crystal, symmetry, system, measured, functional, remark, result
orthorhombic CdK2SiTe4, Fmm2, -, -, r2SCAN+SOC, doubtful: it includes the strain energy of another functional's geometry, energy of formation -0.72 eV per atom
trigonal BeCd3Mg2Se6, P3m1, -, -, r²SCAN, -, calculated smallest direct gap 1.540 eV
LiNbO3-type zinc metastannate, R3c, "ε_biax = +1.5% in the (11-20) plane, all other strains zero", unstrained ZnSnO3 (R3c): band gap = 3.4 eV, PBEsol+D3(BJ), -, calculated band gap 1.12 eV
tetragonal FeLuNO, P4/mmm, up-up-down-down antiferromagnetic order, -, HISS, -, net moment 0.00 μB per atom
cubic perovskite SrFeO3, Pm-3m, +1% biaxial strain in the (111) plane, "unstrained SrFeO3 (perovskite, Pm-3m): a = 3.869 Å (cubic or pseudocubic perovskite cell), density = 5.488 g/cm³ (from unit-cell volume)", r²SCAN, -, lattice constant a 3.853 Å; density 5.560 g/cm³; mean distance to the nearest neighbour 2.083 Å; shortest distance from Fe to its first shell of neighbours 1.926 Å; longest distance from Fe to its first shell of neighbours 1.926 Å; strain normal to the (111) plane -0.544 %
hexagonal InGaO3, P63/mmc, +1.12% shear strain between [11-20] and [0001], -, PET-OMAD-S (machine-learned potential), -, energy relative to the unstrained cell 0.400 meV/atom; shear stress 0.998 GPa
monoclinic LaRb2SSbTe3, Pm, -, -, r²SCAN, -, volume 37.7 Å³ per atom
TeS2, P41212, -, -, HSE06, -, density 3.830 g/cm³; mean distance to the nearest neighbour 2.364 Å; lattice constant a 6.115 Å; lattice constant c 8.893 Å; mean distance from the S site to its 2 nearest neighbours 2.516 Å
cubic double perovskite barium ferromolybdate, -, -, -, PBEsol+DMFT, -, largest lasting moment of a d shell in the paramagnet 4.745 μB; largest instantaneous moment of a d shell 4.770 μB
tetragonal In5S4Si, I4/m, in the unit cell of Sc5SiS4, -, BLYP, -, density of states within about 0.2 eV of the Fermi level 0.223 states/eV per atom
monoclinic B3InNP3, Pm, 3 GPa, -, r²SCAN, doubtful, refractive index at 589 nm 2.966; extinction coefficient at 589 nm 1.401
GdTlS2, R-3m, -, -, MACE-MPA-0 (machine-learned potential), -, energy of formation -1.50 eV per atom
orthorhombic Co5IrTi6, Immm, under uniaxial strain of +1% in the [010] direction, -, PBEsol, -, longest distance from Ir to its first shell of neighbours 2.997 Å; mean transverse strain -0.380 %
U2N2Se, P-3m1, -, -, r2SCAN-L, -, energy of formation -1.83 eV per atom
Fe3PtNi4, C2/m, -1.5% biaxial strain in the (010) plane, -, PET-OMat-S (machine-learned potential), -, "energy relative to the unstrained cell 3.418 meV/atom; mean in-plane stress, positive in tension -3.198 GPa"
face-centered cubic zirconium, -, -, Zr (Im-3m): volume = 23.72 Å³/atom (diffraction), PET-OMat-S (machine-learned potential), -, volume 23.2 Å³ per atom
V4Zn4Co, I4/mmm, -, -, PBEsol, -, energy of formation -0.02 eV per atom
CrAgTe4, P2/m, -, -, r²SCAN, -, net moment 0.00 μB per atom
cubic CoPTe, P2_13, -, -, PET-OMAD-S (machine-learned potential), -, longitudinal speed of sound in a polycrystal 5.799 km/s; transverse speed of sound in a polycrystal 3.436 km/s; elastic Debye temperature 448.6 K
tetragonal Co2Fe4NiPd, P4mm, 4 GPa, -, PBEsol, -, density of states within about 0.2 eV of the Fermi level 0.941 states/eV per atom; spin polarisation near the Fermi level -67.61 %; largest spin moment on one atom 2.795 μB
CsInI3, R-3, -1.5% biaxial strain in the (0001) plane, -, PBEsol, -, lattice constant a 8.394 Å; lattice constant c 21.15 Å; density 4.852 g/cm³; mean distance to the nearest neighbour 3.195 Å; shortest distance from Cs to its first shell of neighbours 4.017 Å; longest distance from Cs to its first shell of neighbours 4.377 Å
monoclinic O8Ta2W, Cm, -, -, PET-OMat-S (machine-learned potential), -, volume 14.5 Å³ per atom
orthorhombic Co5Ni, Cmmm, -, -, HSE06, -, calculated band gap 0.00 eV
Mg8Pt4Pd2ZnIn, P2/m, -, -, r²SCAN, -, volume 16.3 Å³ per atom